Within LDA, InGa$_{3}$Te$_{3}$Se (P3m1, no. 156) (+0.75% biaxial strain parallel to (0001)) (remark: doubtful: the gap is so narrow that the bands may be crossed or inverted) is found to have a calculated minimum vertical band gap of 0.237 eV. zinc-blende BeS (F-43m) (+2% biaxial strain in the (110) plane) was studied in DSH, where its calculated minimum vertical band gap equals 6.948 eV. In experiments on unstrained LaCr2Si2C (P4/mmm), a = 4.063, c = 5.43 Å (polycrystal, powder XRD). Within r2SCAN, LaCr2Si2C (P4/mmm) (-1% uniaxial strain along [001]) is found to have a lattice parameter along the a axis of 4.007 Å, a lattice parameter c of 5.379 Å, a density ρ of 5.981 g/cm^3, a mean distance to the closest neighbouring atom of 2.265 Å, a shortest Si–neighbor distance in the first coordination shell of 2.446 Å and a longest Si–neighbour distance in the first coordination sphere of 3.162 Å. InB$_{4}$Sb$_{5}$ (Imm2, no. 44) was studied in r2SCAN, where its volume equals 21 Å3/atom. Within PET-OMAD-S (machine-learned potential), platinum ditelluride (PtTe$_{2}$) (P-3m1, no. 164) is found to have a bulk modulus of 63 GPa. Cu$_{2}$La$_{2}$Sb$_{2}$N (I4/mmm, no. 139) was studied in PBEsol (remark: without LO-TO splitting), where its highest Γ-point phonon frequency equals 538 cm⁻¹. Within WC, Zr6AuGa (Pm-3) is found to have a density of electronic states g(E) within roughly 0.2 eV on either side of the Fermi level of 0.929 states/eV per atom. Within PET-OMat-S (machine-learned potential), CsLiZnTe2 (I-4m2) is found to have an elastic modulus C$_{44}$ of 10.00 GPa, a Poisson's ratio from the Hill-averaged bulk and shear moduli of 0.239, a polycrystalline longitudinal sound velocity of 2.635 km/s, a transverse sound velocity v$_{t}$ of the polycrystalline aggregate of 1.544 km/s and a Debye temperature (elastic) of 159.6 K. Ti3In (I4/mmm) (+2% uniaxial strain along [001]) was studied in MACE-MPA-0 (machine-learned potential), where its volume equals 18 Å3/atom. B2 NiAl (Pm-3m) (+6.75% shear strain between [001] and [110]) was studied in r2SCAN, where its mean distance to the closest neighbouring atom equals 2.401 Å, its shortest Ni–neighbor distance in the first coordination shell equals 2.401 Å and its longest Ni–neighbour distance in the first coordination sphere equals 2.558 Å. Within MACE-MPA-0 (machine-learned potential), ZnIn2SnO6 (R3) is found to have a formation energy from the elements of -1.7 eV atom⁻¹. Mn$_{2}$AlGe (I4mm, no. 107) was studied in r2SCAN+rVV10, where its calculated VBM–CBM gap equals 0.0 eV. Measurements on CdAs2 (I4122) at ambient pressure find a band gap of 1.0 eV (298 K). cadmium diarsenide (CdAs$_{2}$) (I4$_{1}$22, no. 98) (P = 3 GPa) was studied in PBEsol, where its calculated VBM–CBM gap equals 0.2 eV. Ag2CdI4 (I-42m) (-2.4% biaxial strain in the (100) plane) was studied in HISS (remark: without LO-TO splitting), where its highest Γ-point phonon frequency equals 148 cm⁻¹. Within WC, In$_{2}$SbAlP$_{3}$As (Pm, no. 6) is found to have a density of electronic states g(E) within roughly 0.4 eV on either side of the Fermi level of 0.125 states/eV per atom. Zn2SiO4-III (Pnma) (+1% biaxial strain in the (010) plane, other dimensions held) was studied in rigid-ion Morse (force field), where its ΔE vs. the undeformed cell equals 1.387 meV per atom and its ⟨σ$_{∥}$⟩ (tension positive) equals 1.813 GPa.